When SrY4Se5 (R-3m) is calculated with PET-OMat-S (machine-learned potential), the average volume per atom is 25.2 A^3/atom.
We ran r2SCAN on the V-Ag compound VAg5 (P2/m) and found that its shortest bond length from V to its first coordination sphere is 2.871 angstrom and its maximum first-shell V–neighbour separation r_max is 2.909 angstrom.
We ran LDA on GeAs4STe6 (P-3m1) (+1.5% biaxial strain in the (0001) plane, other dimensions held) and found that its calculated bandgap is 0.18 eV.
When ordered Al0.75Ga0.25O (C2) is calculated with vdW-DF3-opt2, the hole effective mass (harmonic mean over directions) is 1.198 m_0.
We ran r2SCAN on Rb3SbF6 (R3) (remark: doubtful) and found that its hole effective mass (harmonic mean over directions) is 7.009 m_0.
We ran OFR2 on VRe7 (P4/mmm) and found that its heat of formation is 0.09 eV atom⁻¹.
When GeHf4S7Se3 (P3m1) is calculated with r2SCAN+rVV10, the heat of formation is -1.48 eV atom⁻¹.
We ran r2SCAN on MoWIr4Ga2 (P4/mmm) and found that its a-axis lattice constant is 4.011 angstrom, its unit-cell parameter c is 7.139 angstrom, its mass per unit volume is 17.17 g/cm3 and its mean nearest-neighbour (NN) spacing is 2.658 angstrom.
We ran PET-MAD-S 1.6 (machine-learned potential) on rubidium silver zirconium selenide (Rb2Ag2ZrSe4) (C222) (remark: without LO-TO splitting) and found that its ω_max(Γ) is 273 cm^-1.
We ran MACE-MPA-0 (machine-learned potential) on the U-Co-Ni-In compound UCo2Ni2In (Imm2) and found that its average volume per atom is 14.5 A^3/atom.
We ran PET-OMAD-S (machine-learned potential) on WV4 (I4/m) (+1% biaxial strain in the (001) plane) and found that its average volume per atom is 13.6 A^3/atom.
We ran HSE06 on the Lu-Al compound Lu3Al7 (Cmmm) and found that its heat of formation is -0.30 eV atom⁻¹.
We ran PBEsol on ordered Ga0.4Al0.6As0.2Sb0.8 (Cm) and found that its heat of formation is -0.15 eV atom⁻¹.
We ran PBEsol on LuTaO4 (Cmc21) (+3% uniaxial strain along [001]) and found that its average volume per atom is 13.2 A^3/atom. In experiments on unstrained LuTaO4 (P2/c), the volume is 11.92 Å³/atom (diffraction).
We ran HSE06+D3 on IBr3 (P-1) (at 4 GPa) and found that its calculated lowest direct bandgap is 1.827 eV and its hole effective mass (harmonic mean over directions) is 1.614 m_0.
When potassium strontium phosphide (KSrP) (P4/nmm) is calculated with r2SCAN, the average volume per atom is 36.0 A^3/atom.
We ran HSE06 on yttrium gallium oxide (YGaO3) (Imma) and found that its conduction-band effective mass is 0.44 m_0.
When Ba4Pt2AuZn (P-6m2) is calculated with HSE06, the calculated bandgap is 0.00 eV.
We ran TPSS on ordered Hf0.25Zr0.75O2 (I-42m) (+1.5% (100) biaxial strain) and found that its average volume per atom is 11.5 A^3/atom.
We ran r2SCAN on the W-V-Pd compound WVPd4 (P4/mmm) and found that its density of electronic states g(E) within roughly 0.2 eV on either side of the Fermi level is 0.868 states/eV per atom.
We ran MS1 on the Mg-La-Ru compound MgLa3Ru (Pm-3m) and found that its density of electronic states g(E) within roughly 0.2 eV on either side of the Fermi level is 0.912 states/eV per atom.
When scandium antimonide (Sc5Sb) (Cmmm) (lattice fixed to that of Ti5Sb) is calculated with PBEsol, the density of electronic states g(E) within roughly 0.2 eV on either side of the Fermi level is 1.281 states/eV per atom.
When ordered AlSb0.5As0.5 (P-6m2) is calculated with HSE06, the calculated bandgap is 0.00 eV.
We ran r2SCAN on lanthanum copper silver silicide (LaCuAg3Si2) (Amm2) (+1.5% (001) biaxial strain) and found that its a-axis lattice constant is 4.264 angstrom, its unit cell dimension b is 4.380 angstrom, its unit-cell parameter c is 13.83 angstrom, its mass per unit volume is 7.487 g/cm3, its mean nearest-neighbour (NN) spacing is 2.597 angstrom and its shortest bond length from Ag to its first coordination sphere is 2.530 angstrom.